{"compound": "Ir2ZnB", "space_group": "P63/mmc", "method": "r²SCAN", "formation energy [eV/atom]": -0.28}
{"compound": "Na2BH4Cl", "space_group": "P-4m2", "method": "r²SCAN", "formation energy [eV/atom]": -0.80}
{"compound": "BiSrLi", "space_group": "Pnma", "method": "HSE06+D3", "formation energy [eV/atom]": -1.05}
{"compound": "YTa5Ru4", "space_group": "P4/mmm", "method": "GGA-PBEsol", "formation energy [eV/atom]": -0.32}
{"compound": "InBa2N", "space_group": "Pm", "system": "no spin", "method": "r2SCAN+rVV10", "formation energy [eV/atom]": -0.61}
{"compound": "Mg2CaF6", "space_group": "Pnma", "method": "HSE", "formation energy [eV/atom]": -3.81}
{"compound": "Cd3Lu2Gd", "space_group": "Cmcm", "method": "r²SCAN", "formation energy [eV/atom]": -0.28}
{"compound": "FeNa3O4", "space_group": "C2/m", "method": "r2SCAN+U", "formation energy [eV/atom]": -1.47}
{"compound": "Lu2CBr2", "space_group": "R-3m", "method": "r2SCAN+rVV10", "formation energy [eV/atom]": -1.55}
{"compound": "ZrOSe", "space_group": "P4/nmm", "method": "r²SCAN", "formation energy [eV/atom]": -2.60}
{"compound": "PbBaTeO6", "space_group": "P312", "method": "r2SCAN+rVV10", "formation energy [eV/atom]": -1.70}
{"compound": "SrNb2O11P2", "space_group": "Cm", "method": "r²SCAN", "formation energy [eV/atom]": -2.83}
{"compound": "Ru2DyLaSi2", "space_group": "P4/nmm", "method": "r²SCAN", "formation energy [eV/atom]": -0.87}
{"compound": "AlGaS3", "space_group": "Cc", "method": "r²SCAN", "formation energy [eV/atom]": -1.03}
{"compound": "MoLiNaO4", "space_group": "P4_122", "method": "r²SCAN", "formation energy [eV/atom]": -2.26}
{"compound": "PtLaSi3", "space_group": "I4mm", "method": "r²SCAN", "formation energy [eV/atom]": -0.88}
{"compound": "SrOsO5", "space_group": "P21/c", "method": "r2SCAN+rVV10", "formation energy [eV/atom]": -1.69}
{"compound": "ordered MgCuGa0.5Al0.5", "space_group": "Ama2", "method": "r²SCAN", "formation energy [eV/atom]": -0.23}
{"compound": "Ni4La3", "space_group": "R-3m", "method": "r²SCAN", "formation energy [eV/atom]": -0.25}
{"compound": "InTlAs4P10", "space_group": "Pnma", "method": "r²SCAN", "formation energy [eV/atom]": -0.06}
{"compound": "BeRaSe2", "space_group": "P2_1/c", "method": "r2SCAN+rVV10", "formation energy [eV/atom]": -1.55}
{"compound": "MgIn2O2Cl4", "space_group": "C2/m", "method": "vdW-DF-cx", "formation energy [eV/atom]": -1.69}
{"compound": "Cd2ZnS3", "space_group": "Cmc21", "method": "r2SCAN+rVV10", "formation energy [eV/atom]": -0.84}
{"compound": "Bi3Ni", "space_group": "Pnma", "method": "r2SCAN+rVV10", "formation energy [eV/atom]": 0.01, "experimental value": "formation enthalpy -8.001 kJ/mol (298.15 K, solution calorimetry in liquid Bi)"}
{"compound": "ordered Na0.5Li0.5BaH3", "space_group": "Fm-3m", "method": "r²SCAN", "formation energy [eV/atom]": -0.55}
{"compound": "AlWO4F", "space_group": "C2/c", "method": "r²SCAN", "formation energy [eV/atom]": -2.82}
{"compound": "Al2Ba3SiO8", "space_group": "P3m1", "method": "r²SCAN", "formation energy [eV/atom]": -3.18}
{"compound": "U2HgO7", "space_group": "R-3m", "method": "r2SCAN+rVV10", "formation energy [eV/atom]": -2.66}
{"compound": "WLi2O4", "space_group": "R-3", "method": "r²SCAN", "formation energy [eV/atom]": -2.42, "experimental value": "formation enthalpy -1603 kJ/mol"}
{"compound": "Cs2Ba8Pt3Au7", "space_group": "Amm2", "method": "GGA-PBE", "formation energy [eV/atom]": -0.66}
{"compound": "Ir5Ru3P4", "space_group": "P-43m", "method": "r²SCAN", "formation energy [eV/atom]": -0.45}
{"compound": "Nb2In5", "space_group": "P4/mbm", "system": "no spin", "method": "r2SCAN+rVV10", "formation energy [eV/atom]": -0.15}